triclinic Te₁₇Se₁₂ [P1, triclinic] by HSE06 -> calculated least direct gap 1.02 eV
tetragonal Ba₄H₆O [P4₂/nmc, tetragonal] by r²SCAN -> magnetic moment 0.00 μB per atom
VSe5 [Cmcm], scheme: MBD-FI, parts: layers by HSE06+TS (on r2SCAN+rVV10's structures) -> exfoliation energy in HSE06+TS 18.8 meV/Å²
orthorhombic AgCuS [Cmcm, orthorhombic] by r²SCAN -> shear modulus 16 GPa, Young's modulus 45 GPa
monoclinic LiTaSiO₅ [P2₁/c, monoclinic] by HSE06 -> calculated least direct gap 5.53 eV
monoclinic Sr₁₆Ni₁₅MnO₄₈ [Cm, monoclinic], pH: 7 by a Pourbaix diagram (r2SCAN+U, with tabulated energies of ions and oxides) -> driving force to decompose in water at pH 7 and 1.23 V 0.25 eV per atom, share of its atoms other than O and H that dissolve or leave as gas at pH 7 and 1.23 V 97 %, volume of the solids with oxygen that it turns into at pH 7 and 1.23 V, over its own 0.0
orthorhombic CdZn₂S₃ [Cmc2₁, orthorhombic], V_Zn⁰, Zn-rich by r2SCAN+rVV10 -> formation energy 4.46 eV
orthorhombic Ni₂TiO₄ [Cmmm, orthorhombic] by r²SCAN -> volume 10.3 Å³ per atom
orthorhombic HfTi₂Ge [Cmcm, orthorhombic], (131) face, slab: large by r²SCAN -> adsorption energy of H by r2SCAN -1.25 eV
tetragonal Mg₁₆Co₁₅InGe₁₆ [I4̄2m, tetragonal] by r²SCAN -> density 5.64 g/cm³, energy above competing phases 35 meV/atom, cohesive energy 3.57 eV/atom, states at Fermi level 0.45 per eV per atom
trigonal LaMo₂O₆ [P3̄1m, trigonal] by r²SCAN -> density 5.71 g/cm³, energy above competing phases 113 meV/atom, cohesive energy 6.11 eV/atom, states at Fermi level 0.06 per eV per atom
Ba8Pt8CrTe7O48 [P312], no spin by r2SCANh -> calculated band gap 1.56 eV
monoclinic Tl₂MgCl₈ [C2/m, monoclinic] by r2SCAN+rVV10 -> calculated band gap 2.14 eV
LiY2Si2 [P4/mbm], (201) surface by r²SCAN -> surface energy 1.15 J/m²
NaVO2 [R-3m], element: O, face: (1 0 -1) by r2SCAN+U -> energy of a vacancy of O in a face 5.85 eV
Ir6Sn5B2 [P-62m] by r²SCAN -> bulk modulus 193 GPa
monoclinic MgHg₂Te₃ [Cc, monoclinic], temperature: 300 by Boltzmann equation in PET-MAD, on a structure that the potential relaxed and DFT didn't -> share of the heat-carrying phonons' scattering that is by four-phonon collisions at 300 K by the Boltzmann equation in a learned potential 30.7 %, free path beyond which half of the heat is carried at 300 K by the Boltzmann equation in a learned potential 62.0 nm, lattice thermal conductivity along a at 300 K by the Boltzmann equation in a learned potential 0.81 W/(m K), lattice thermal conductivity along b at 300 K by the Boltzmann equation in a learned potential 0.54 W/(m K), lattice thermal conductivity along c at 300 K by the Boltzmann equation in a learned potential 0.96 W/(m K)
monoclinic GdIBr₂ [C2/m, monoclinic] by rev-vdW-DF2 -> largest atomic moment 6.89 μB, magnetisation 0.00 T, lead of parallel spins over the best other order -4 meV per magnetic atom
orthorhombic La₃GaO₆ [Cmc2₁, orthorhombic], Beᵢ by the study of a defect (r2SCAN, against HSE06's band edges) -> defect's formation energy in mid-gap, under the growth that favours it 0.85 eV, interstitial's formation energy in mid-gap, from its element -1.24 eV
rhombohedral Pd₂₀Sb₇ [R3̄, rhombohedral] by r2SCAN+rVV10 -> formation energy -0.45 eV per atom
tetragonal ScTi₂Rh₂ [I4/mmm, tetragonal] by r²SCAN -> volume 18.1 Å³ per atom
orthorhombic Rh₃B [Cmcm, orthorhombic] by r²SCAN -> magnetic moment 0.32 μB per atom
tetragonal LaPdGa₆ [P4/mmm, tetragonal] by r2SCAN+rVV10, with faces that a learned potential relaxed and DFT didn't -> formation energy of a 5 nm particle, from slabs that a learned potential relaxed and DFT didn't -0.421 eV per atom
melilite-type Sr₂CoGe₂O₇ by r2SCAN+U -> density 4.57 g/cm³, energy above competing phases -13 meV/atom